Within hybrid DFT (HSE06), Li3As (space group Fm-3m, No. 225) is found to have a calculated energy band gap of 1.77 eV.
KLaSiS4 (space group P21/m, No. 11) was studied in hybrid DFT (HSE06), where its calculated energy band gap equals 3.60 eV.
FeTiCl5 (space group C2/m, No. 12) was studied in r2SCAN+U+rVV10, where its calculated energy band gap equals 1.98 eV.
Within r2SCANh, Li4WO5 (space group I4) is found to have a calculated energy band gap of 4.63 eV. Experimentally, Li4WO5 (P-1) has an optical gap of 4.12 eV (powder, absorption onset in UV-Vis diffuse reflectance).
Li10Ca3O5(BO3)2 (space group C2/m, No. 12) was studied in DFT (r2SCAN), where its calculated energy band gap equals 5.08 eV.
Within HSEsol, ordered K1.5Na0.5S (space group Ibam, No. 72) is found to have a calculated energy band gap of 3.30 eV.
ordered PbBr0.5Cl1.5 (space group Pmc21, No. 26) was studied in r2SCAN+rVV10, where its calculated energy band gap equals 3.73 eV.
Within r2SCAN+U+rVV10, Tl3Fe2Cl9 (space group P63mc, No. 186) is found to have a calculated energy band gap of 2.06 eV.
Within DFT (r2SCAN), HoMn6GaGe5 (space group Cmm2) (remark: 4f levels left out) is found to have a calculated energy band gap of 0.00 eV.
Within DFT (r2SCAN), FeClF2 (space group P42/mnm) is found to have a calculated energy band gap of 1.85 eV.
Within r2SCAN0, Rb3YCl6 (space group R-3, No. 148) is found to have a calculated energy band gap of 7.59 eV.
Within DFT-PBE, DyPt2ZnSi (space group P4/nmm, No. 129) (remark: 4f levels left out) is found to have a calculated energy band gap of 0.00 eV.